Within PBE+D3(BJ), I$_{\mathrm{Se}}$ (site 2 of 2) in W$_{3}$VS$_{4}$Se$_{4}$ (space group P-6m2) (doped with 25% iodine) is found to have a density of electronic states g(E) within roughly 0.4 eV on either side of the Fermi level of 0.311 states/eV per atom, an electron spin polarization in an energy window around E$_{F}$ of -15.32 %, a total spin magnetic moment of the cell of 0.634 Bohr magnetons and a largest local magnetic moment (spin contribution) of 0.600 Bohr magnetons.
Within DFT (PBEsol), Cd$_{\mathrm{Pb}}^{0}$ in PbCdTe$_{2}$ (space group R-3m) (28-site supercell) (remark: doubtful) is found to have a density of electronic states g(E) within roughly 0.4 eV on either side of the Fermi level of 0.145 states/eV per atom.
B$_{\mathrm{C}}$ (site 2 of 6) in NbW$_{2}$Mo$_{3}$C$_{6}$ (space group P3m1) (doped with 5.56% boron) was studied in DFT (PBE), where its density of electronic states g(E) within roughly 0.4 eV on either side of the Fermi level equals 0.338 states/eV per atom.
Al$_{\mathrm{Si}}$ (next to 2 Ge and 6 Pt) in Pt$_{2}$GeSi (space group Pm) (doped with 25% aluminum) was studied in r2SCAN meta-GGA, where its density of electronic states g(E) within roughly 0.4 eV on either side of the Fermi level equals 0.225 states/eV per atom.
Within DFT (PBE), W substituting for Mo in MoCo2 (space group I41/amd) (under -1.2% of biaxial strain in the (001) plane, 1 in 8) is found to have a density of electronic states g(E) within roughly 0.4 eV on either side of the Fermi level of 1.513 states/eV per atom, an electron spin polarization in an energy window around E$_{F}$ of -17.75 %, a total spin magnetic moment of the cell of 10.89 Bohr magnetons and a largest local magnetic moment (spin contribution) of 0.638 Bohr magnetons.
Within optB88-vdW, Ta2C (space group Fd-3m) is found to have a density of electronic states g(E) within roughly 0.4 eV on either side of the Fermi level of 0.673 states/eV per atom.
Within DFT (PBEsol), Ag$_{\mathrm{Au}}$ (6-fold site) in Cs$_{4}$Au$_{7}$Sn$_{2}$ (space group R-3m) (site fraction 1/14) is found to have a density of electronic states g(E) within roughly 0.4 eV on either side of the Fermi level of 0.257 states/eV per atom.
A free-standing 2D crystal of HfNbSe$_{4}$ was studied in DFT (PBEsol) (remark: doubtful), where its density of electronic states g(E) within roughly 0.4 eV on either side of the Fermi level equals 0.447 states/eV per atom.
Si$_{2}$GeC (space group P-4m2) was studied in r2SCAN meta-GGA, where its density of electronic states g(E) within roughly 0.4 eV on either side of the Fermi level equals 0.163 states/eV per atom.
Within DFT (PBE), HfTaN$_{2}$ (space group P-6) is found to have a density of electronic states g(E) within roughly 0.4 eV on either side of the Fermi level of 0.366 states/eV per atom.
Within r2SCAN meta-GGA, a neutral O vacancy in cubic perovskite BaMoO3 (space group Pm-3m) (40-atom cell) is found to have a density of electronic states g(E) within roughly 0.4 eV on either side of the Fermi level of 0.422 states/eV per atom.
Bi$_{\mathrm{Mo}}$ (site 1 of 2) in WMo$_{3}$N$_{4}$ (space group P-3m1) (doped with 16.7% bismuth) was studied in DFT (PBEsol), where its density of electronic states g(E) within roughly 0.4 eV on either side of the Fermi level equals 0.401 states/eV per atom.
Within revPBE, V$_{\mathrm{Fe}}^{0}$ in Co$_{2}$FeSi (space group Fm-3m) (32-site supercell) (remark: doubtful) is found to have a density of electronic states g(E) within roughly 0.4 eV on either side of the Fermi level of 0.605 states/eV per atom and an electron spin polarization in an energy window around E$_{F}$ of -27.88 %.
Within DFT (PBEsol), Ga$_{\mathrm{Si}}$ (site 1 of 2) in Mn$_{3}$Fe$_{3}$Si$_{2}$ (space group P-6m2) (doped with 16.7% gallium) is found to have a density of electronic states g(E) within roughly 0.4 eV on either side of the Fermi level of 1.060 states/eV per atom, an electron spin polarization in an energy window around E$_{F}$ of 2.48 %, a total spin magnetic moment of the cell of 26.8 Bohr magnetons and a largest local magnetic moment (spin contribution) of 1.514 Bohr magnetons.
Within MS2, Zr$_{4}$As$_{5}$P$_{3}$ (space group Pm) is found to have a density of electronic states g(E) within roughly 0.4 eV on either side of the Fermi level of 0.166 states/eV per atom.
Within DFT (PBEsol), V$_{\mathrm{Ir}}^{0}$ in cubic Laves phase ScIr$_{2}$ (24-site supercell) is found to have a density of electronic states g(E) within roughly 0.4 eV on either side of the Fermi level of 0.791 states/eV per atom.
Within r2SCAN meta-GGA, MgInAl$_{10}$ (space group C2/m) is found to have a density of electronic states g(E) within roughly 0.4 eV on either side of the Fermi level of 0.354 states/eV per atom.
Mo$_{\mathrm{Ta}}^{0}$ (next to 6 N) in TaMoCN (space group P-6m2) (32-site supercell) was studied in r2SCAN meta-GGA, where its density of electronic states g(E) within roughly 0.4 eV on either side of the Fermi level equals 0.384 states/eV per atom.
O$_{\mathrm{i}}^{0}$ in IrO$_{2}$ (space group P4$_{2}$/mnm) (24-site supercell) was studied in DFT-LDA, where its density of electronic states g(E) within roughly 0.4 eV on either side of the Fermi level equals 0.475 states/eV per atom.
S substituting for N in In3NAs2 (space group P3m1) (1 in 4) was studied in DFT (PBEsol), where its density of electronic states g(E) within roughly 0.4 eV on either side of the Fermi level equals 0.122 states/eV per atom.
In the lab, TaC (Fm-3m) shows a plasma energy of 7.9 eV (fit to optical phase data). TaC (space group Immm) was studied in DFT (PBEsol), where its density of electronic states g(E) within roughly 0.4 eV on either side of the Fermi level equals 0.311 states/eV per atom, its free-carrier plasma energy averaged over all directions equals 8.315 eV and its mean ρ$_{0}$ × λ over crystal directions equals 6.912 10⁻¹⁶ Ω m².
Al (space group I4/mmm) was studied in r2SCAN meta-GGA, where its density of electronic states g(E) within roughly 0.4 eV on either side of the Fermi level equals 0.355 states/eV per atom.
Within RPBE, NiCu$_{2}$Zn (space group P4/mmm) (at a (001) biaxial strain of -1.6%) is found to have a density of electronic states g(E) within roughly 0.4 eV on either side of the Fermi level of 0.294 states/eV per atom.
Within DFT (PBEsol), In$_{\mathrm{Au}}$ in 2H-Au (site fraction 1/36) is found to have a density of electronic states g(E) within roughly 0.4 eV on either side of the Fermi level of 0.304 states/eV per atom.